With HSE12s, we obtain for Mg$_4$PtRh in Cmmm a theoretical band gap of 0.00 eV.
Calculations on SrC$_2$ in P$\bar{1}$ (initial structure: P$\bar{1}$, variant 2) with AM05 yield a theoretical band gap of 1.66 eV.
Calculations on Sc$_2$GeO$_5$ in C2/c (+2% axial strain along [010] at fixed cross-section) with DD-r²SCANH yield a theoretical band gap of 7.38 eV.
Calculations on C4H6N6O3 in C2/c (at 4 GPa) with LDA yield a theoretical band gap of 2.22 eV.
With OFR2, we obtain for In$_5$AlN$_4$As$_2$ in P3m1 (keeping the In$_5$AlN$_4$P$_2$ lattice) a theoretical band gap of 0.00 eV.
With MVS, we obtain for CaRu$_2$BGe$_2$ in P4/mmm a theoretical band gap of 0.00 eV.
With r²SCAN+D3(BJ), we obtain for Zr$_4$N$_4$AtI$_3$ in Fmm2 a theoretical band gap of 1.48 eV.
With PBEsol, we obtain for La4NbSe2S in Fmmm (on the lattice of La4SbSe2S) a theoretical band gap of 0.00 eV.
With r²SCAN-L, we obtain for MoPt$_3$Cu$_2$ in P4/mmm (biaxially strained by -1% in the (001) plane) a theoretical band gap of 0.00 eV.
Calculations on Mn$_6$GaGe in P4/mmm (biaxially strained by -1% in the (100) plane) with HSEsol yield a theoretical band gap of 0.00 eV.
With DD-r²SCANH, we obtain for SiCl$_4$ in I$\bar{4}$3m a theoretical band gap of 10.05 eV.
Calculations on R-Nb$_2$O$_5$ (biaxially strained by -0.75% in the (100) plane) with r²SCAN+rVV10 yield a theoretical band gap of 2.65 eV. Measurements on unstrained Nb2O5 (phase not stated) find a band gap of 3.4 eV (approximate).
With PBEsol+D3(BJ), we obtain for C$_{28}$H$_{24}$N$_2$O$_4$S$_4$ in P$\bar{1}$ (at 2 GPa) a theoretical band gap of 0.87 eV.
With HSE06, we obtain for NbVRu$_3$Si$_2$ in R3m (biaxially strained by +3% in the (0001) plane) a theoretical band gap of 0.71 eV.
With LAK, we obtain for FeCoPdNi in P2/m (biaxially strained by +0.5% in the (001) plane) a theoretical band gap of 0.00 eV.
Calculations on PuOI in P4/nmm with HSE06+D3(BJ) (remark: doubtful) yield a theoretical band gap of 1.92 eV.
Calculations on BaSeI in Immm (keeping the BaSeBr lattice) with DD-r²SCANH yield a theoretical band gap of 3.41 eV.
With revM06, we obtain for LaGeTe$_3$ in P$\bar{3}$1m a theoretical band gap of 2.70 eV.
With HSE06+D3(BJ), we obtain for C$_{14}$H$_{20}$MnN$_2$S$_{10}$ in P$\bar{1}$ a theoretical band gap of 2.31 eV.
Calculations on alpha-AgSbS2 in C2/c (-1.2% biaxial strain in the (100) plane) with r2SCAN yield a theoretical band gap of 1.57 eV. In experiments on unstrained AgSbS2 (miargyrite, C2/c), the band gap is 1.7 eV.
With HSE06, we obtain for Cr2AlC MAX phase in P63/mmc a theoretical band gap of 0.00 eV. Experiment gives it a band gap of 0 eV (a metal, no gap).
Calculations on CsTaAs$_2$O$_8$ in C2/m (+1% (010) biaxial strain, out-of-plane dimension fixed) with LC-ωPBE yield a theoretical band gap of 10.84 eV.
With PBEsol+DMFT, we obtain for D022 NbPd3 in I4/mmm a theoretical band gap of 0.00 eV.
With HSE06+D3(BJ), we obtain for C$_{25}$H$_{20}$BrNO$_3$ in P1 a theoretical band gap of 4.20 eV.
Calculations on Pt7Pd in Fm-3m (+0.75% biaxial strain in the (001) plane) with HSE06 yield a theoretical band gap of 0.00 eV.
Calculations on Al$_2$GaPAs$_2$ in Imm2 (+6.75% shear deformation between [100] and [001]) with r²SCAN+D4 yield a theoretical band gap of 1.34 eV.
With rMS-RPBEl, we obtain for HfZrZn$_2$Ga$_4$ in I4/mmm a theoretical band gap of 0.00 eV.
Calculations on Na2TeO4 in I4/mmm with HSE06 yield a theoretical band gap of 2.78 eV.
Calculations on Ba$_2$Ag$_4$InSn$_3$ in P$\bar{4}$m2 with HSE03 yield a theoretical band gap of 0.00 eV.
With r2SCAN, we obtain for NiCu$_2$Sn$_4$ in R$\bar{3}$m (keeping the AuCu$_2$Sn$_4$ lattice) a theoretical band gap of 0.00 eV.
With r2SCAN, we obtain for Pd$_7$Cu$_2$ in C2/m a theoretical band gap of 0.00 eV.
With HSE06, we obtain for BaZrO$_3$ in I4/mcm (+4.5% shear deformation between [110] and [001]) a theoretical band gap of 4.57 eV. Experimentally, unstrained BaZrO3 (cubic perovskite, Pm-3m) has a band gap of 5.3 eV.